First-principles data

Sb2Te5O16F8 (P1), (001) surface by HSE06, with the vacuum from r²SCAN+rVV10 -> ionization potential from the HSE06 hybrid functional 10.91 eV, EA (HSE06, most stable surface) 7.39 eV
NC–Si–CH2–Si(O)(O)–F dimers at −0.2% strain by r²SCAN ΔSCF with a full core hole -> O 1s BE shift -0.62 eV, Si 2p chemical shift for the right-hand atom 2.93 eV
rhombohedral intermetallic SmPd2Au3 (R3m) by DFT-LDA -> average volume per atom 17.8 Å^3/atom
CoSn17Se35F (Cm) by DFT-LDA -> heat of formation -0.37 eV atom⁻¹
RbCu3S2 (C2/m), element: Cu, temperature: 600, vacancies: 0 by PET-MAD, by classical dynamics -> Ea for Cu diffusion (perfect crystal, uMLIP-MD) 0.25 eV
monoclinic Cd2PO5H (P21/m) by r²SCAN+rVV10 -> computed energy gap 2.93 eV
trigonal mercury cadmium fluoride (HgCd2F6) (P-3m1) by r²SCAN+rVV10, averaged at 300 K -> average hole effective mass 4.26 m_e
tetragonal intermetallic Zr2Rh2In (P4/mbm) by r2SCAN meta-GGA -> net magnetization 0.00 μB per atom
Lu2Ru (I4/mcm) by DFT (PBE) -> density 10.96 g/cm^3, cohesion energy 5.42 eV atom⁻¹, D(EF) 0.54 per eV per atom
BaSm2MgO5 (P4/mbm) by r2SCAN meta-GGA -> average volume per atom 14.4 Å^3/atom
orthorhombic barium nickel silicide (BaNiSi) (Pnma) by r2SCAN meta-GGA -> density 5.03 g/cm^3, energy relative to competing phases 6 meV/atom, cohesion energy 4.31 eV atom⁻¹, D(EF) 0.64 per eV per atom
AgAlO2 (Pna21) by r2SCAN meta-GGA -> net magnetization 0.00 μB per atom
orthorhombic rubidium germanium iodide (Pna21), point defect H_i by r²SCAN+rVV10, against HSE06's band edges -> acceptor level of interstitial hydrogen above the valence-band maximum 0.70 eV, trap depth of the deepest defect level, relative to the nearest band edge 0.70 eV
Li–O in 10 nm of Al5Ga16In15N36 by VASP (PBE+U) -> energy level above the valence-band maximum (VBM) 0.7549 eV, log₁₀ of the Shockley-Read-Hall (SRH) carrier lifetime -8.12 s, log10 of the IQE at an injection current density of 10 A/cm² -0.921 %
C15 Mg2La (Fd-3m) by r2SCAN meta-GGA -> average volume per atom 28.2 Å^3/atom [expt.: volume = 28.49 Å³/atom (295 K, diffraction)]
HfO2: polar orthorhombic HfO2 with 1 N, 1 Ti and 1 H added, and 1 Hf and 2 O removed, in charge state +2, structure 9bd832 by our DFT code (PBEsol) -> E_rel (start = 0) -0.68 eV
GaAs: GaAs with 3 As removed, in charge state −1, structure 86b4dd by r2SCAN meta-GGA -> E_rel (start = 0) -1.26 eV
TlGaF6 (R-3) by DFT (PBEsol) -> heat of formation -2.20 eV atom⁻¹
TaC-gated stack of 2.5-nm-thick HfO2 on 0.5-nm-thick SiO2 whose oxygen layer contains 3 N and whose contact plane contains 2 Mo and 2 Ru by DFT (PBE) -> separation work 5.35 J m⁻²
2H-Ga3InN4 voltage-blocking layer 10 µm thick with 2e16 cm-3 doping by Quantum ESPRESSO (PBE) -> breakdown voltage 211 V, maximum field strength at breakdown 1.22 MV/cm, log₁₀ tunnelling current density at breakdown 4.06 A/cm², electric field F at αe = 10⁴ cm⁻¹ 0.559 MV/cm
antifluorite lithium selenide by r²SCAN+rVV10 -> average volume per atom 17.7 Å^3/atom [expt.: volume = 18.05 Å³/atom (diffraction)]
tetragonal intermetallic BaY3In4 (P4/mmm) by DFT (PBE) -> average volume per atom 29.3 Å^3/atom
charge-neutral OV defect in zinc-blende SiC by ΔSCF r²SCAN -> zero-phonon line 1.167 eV
α-GeTe (R3m) by r²SCAN+D4 -> computed energy gap 0.57 eV [expt.: optical gap = 0.5 eV]
MoC on 1.8 nm HfO2 and 0.7 nm SiO2, cap plane with 1 Al, oxygen plane with 2 N by our DFT code (r²SCAN) -> threshold voltage -0.0303 V, channel charge density 11.6 10¹²/cm², WF_eff 4.17 eV
orthorhombic palladium platinum selenide (Pd2Pt2Se) (Cmcm) by r2SCAN meta-GGA -> heat of formation -0.11 eV atom⁻¹
CuBr containing 10^15.1 Li atoms/cm³, grown at 280 °C and anion richness 0.86 (0 = anion-poor, 1 = anion-rich) by VASP (PBEsol with hybrid band edges) (remark: a lower limit) -> log₁₀ of the solute saturation concentration in cm⁻³ 21.50
rhombohedral silver scandium tin sulfide (AgScSn2S6) (R3) by r2SCAN meta-GGA -> average volume per atom 23.1 Å^3/atom
La9InN6 (Cmmm) by DFT (PBE) -> computed energy gap 0.00 eV
tetragonal intermetallic HfW2Au (P4/nmm), (0 0 1) slab by r²SCAN+rVV10 -> specific surface energy 1.77 J m⁻²
DyCo4B4 (P42/nmc) by r2SCAN meta-GGA -> heat of formation -0.44 eV atom⁻¹
trigonal strontium bismuth oxide (SrBi2O6) (P-31m) by r2SCAN meta-GGA -> net magnetization 0.00 μB per atom